| Compound | Space group | Functional | Remark | Result | observed |
|---|---|---|---|---|---|
| SbBO4 | I41/amd | r2SCAN | - | high-frequency dielectric constant 4.15; ε_ion 7.77; refractive index n 2.04; optical anisotropy Δn 0.023; reflectance R (hν < E_g) 0.117; electronic polarizability 6.59 Å³ per formula unit | - |
| MgZnTeSe | R3m | r2SCAN and r2SCAN+rVV10 | - | high-frequency dielectric constant 5.83; ε_ion 2.57; refractive index n 2.41; optical anisotropy Δn 0.087; reflectance R (hν < E_g) 0.172; electronic polarizability 16.1 Å³ per formula unit | - |
| Ba4InSbO8 | Cmmm | r2SCAN | - | high-frequency dielectric constant 3.97; ε_ion 14.9; refractive index n 1.99; optical anisotropy Δn 0.034; reflectance R (hν < E_g) 0.110; electronic polarizability 27.6 Å³ per formula unit | - |
| TlBe2(BO3)F2 | R32 | r2SCAN | - | high-frequency dielectric constant 2.67; ε_ion 7.21; refractive index n 1.63; optical anisotropy Δn 0.052; reflectance R (hν < E_g) 0.058; electronic polarizability 9.54 Å³ per formula unit | - |
| Er3CuGeS7 | P6_3 | HSE06 | - | high-frequency dielectric constant 6.69; refractive index n 2.59; optical anisotropy Δn 0.021; reflectance R (hν < E_g) 0.196; electronic polarizability 37.5 Å³ per formula unit | - |
| Ba2(O2)F6 | P-1 | r2SCAN and HSE06 | - | high-frequency dielectric constant 3.11; ε_ion 8.66; refractive index n 1.76; optical anisotropy Δn 0.766; reflectance R (hν < E_g) 0.077; electronic polarizability 17.0 Å³ per formula unit | - |
| CaF2 (calcium fluoride) | Fm-3m | HSE06 | - | high-frequency dielectric constant 2.12; refractive index n 1.45; optical anisotropy Δn 0.000; reflectance R (hν < E_g) 0.034; electronic polarizability 2.60 Å³ per formula unit | electronic permittivity = 2.05 (fluorite, 300 K, FT-IR reflectivity and transmittance with Lorentz fit), refractive index = 1.43 (fluorite, at 1000 nm); CaF2 (Fm-3m): size of the birefringence = 0.0025 (evaporated film, from columnar microstructure, optic axis normal to film) |
| HfTi2Pt4Sb4 | I-42m | HSE06 | - | high-frequency dielectric constant 16.0; refractive index n 4.00; optical anisotropy Δn 0.100; reflectance R (hν < E_g) 0.360; electronic polarizability 47.9 Å³ per formula unit | - |
| Ba3PN | P6_3/mmc | HSE06 | - | high-frequency dielectric constant 8.04; refractive index n 2.84; optical anisotropy Δn 0.088; reflectance R (hν < E_g) 0.229; electronic polarizability 24.2 Å³ per formula unit | - |
| Mg2TiO4 | Pbam | r2SCAN | - | high-frequency dielectric constant 4.13; refractive index n 2.03; optical anisotropy Δn 0.276; reflectance R (hν < E_g) 0.116; electronic polarizability 8.70 Å³ per formula unit; frequency of the highest polar LO mode 763 cm-1 | Mg2TiO4 (cubic, Fd-3m): refractive index = 1.959 (at 589 nm) |
| BaZrV2O8 | P-3m1 | HSE06 | - | high-frequency dielectric constant 3.48; refractive index n 1.87; optical anisotropy Δn 0.058; reflectance R (hν < E_g) 0.091; electronic polarizability 21.7 Å³ per formula unit | - |
| Cs2PtCl4 (cesium tetrachloroplatinate) | P4/mmm | HSE06 | - | high-frequency dielectric constant 2.58; refractive index n 1.61; optical anisotropy Δn 0.092; reflectance R (hν < E_g) 0.054; electronic polarizability 20.5 Å³ per formula unit | - |
| AlVO4 | P63mc | r2SCAN | has imaginary modes | high-frequency dielectric constant 2.44; refractive index n 1.56; optical anisotropy Δn 0.004; reflectance R (hν < E_g) 0.048; electronic polarizability 9.74 Å³ per formula unit; frequency of the highest polar LO mode 1083 cm-1 | - |
| K2CuAs | Cmcm | HSE06 | - | high-frequency dielectric constant 5.58; refractive index n 2.36; optical anisotropy Δn 0.398; reflectance R (hν < E_g) 0.164; electronic polarizability 15.6 Å³ per formula unit | - |
| CuCdAlTe3 | Cm | HSE06 | - | high-frequency dielectric constant 7.69; refractive index n 2.77; optical anisotropy Δn 0.057; reflectance R (hν < E_g) 0.221; electronic polarizability 29.0 Å³ per formula unit | - |
| Na2RuO3 | C2/c | r2SCAN and HSE06 | - | high-frequency dielectric constant 4.74; ε_ion 6.02; refractive index n 2.18; optical anisotropy Δn 0.581; reflectance R (hν < E_g) 0.137; electronic polarizability 8.83 Å³ per formula unit | - |
| HoBi2O4Cl | P4/mmm | HSE06 | - | high-frequency dielectric constant 4.85; refractive index n 2.20; optical anisotropy Δn 0.141; reflectance R (hν < E_g) 0.141; electronic polarizability 17.8 Å³ per formula unit | - |
| BaTiV2O8 | C2/m | HSE06 | - | high-frequency dielectric constant 3.86; refractive index n 1.96; optical anisotropy Δn 0.123; reflectance R (hν < E_g) 0.106; electronic polarizability 21.4 Å³ per formula unit | - |
| Cs3(B12H12)Br | R-3m | r2SCAN | - | high-frequency dielectric constant 2.86; ε_ion 2.53; refractive index n 1.69; optical anisotropy Δn 0.003; reflectance R (hν < E_g) 0.066; electronic polarizability 34.5 Å³ per formula unit | - |
| Ba3Ti2S7 | I4/mmm | r2SCAN | has imaginary modes | high-frequency dielectric constant 11.5; refractive index n 3.40; optical anisotropy Δn 0.727; reflectance R (hν < E_g) 0.297; electronic polarizability 54.2 Å³ per formula unit; frequency of the highest polar LO mode 388 cm-1 | - |
| CaYAl3O7 | P2_1 | r2SCAN | - | high-frequency dielectric constant 3.07; ε_ion 9.40; refractive index n 1.75; optical anisotropy Δn 0.011; reflectance R (hν < E_g) 0.075; electronic polarizability 14.5 Å³ per formula unit | - |
| Ag6CrSiO8 | I41/amd | HSE06 | - | high-frequency dielectric constant 4.88; refractive index n 2.21; optical anisotropy Δn 0.052; reflectance R (hν < E_g) 0.142; electronic polarizability 29.6 Å³ per formula unit | - |
| Rb2PuO2Cl4 | C2/m | r2SCAN+rVV10 and HSE06 | - | high-frequency dielectric constant 2.77; ε_ion 2.64; refractive index n 1.66; optical anisotropy Δn 0.109; reflectance R (hν < E_g) 0.062; electronic polarizability 20.5 Å³ per formula unit | - |
| CdO (cadmium(II) oxide) | P6_3/mmc | r2SCAN | - | high-frequency dielectric constant 6.09; ε_ion 7.07; refractive index n 2.47; optical anisotropy Δn 0.122; reflectance R (hν < E_g) 0.179; electronic polarizability 4.60 Å³ per formula unit | CdO (Fm-3m): electronic permittivity = 5.4; CdO (phase not stated): refractive index = 2.49 (lithium light) |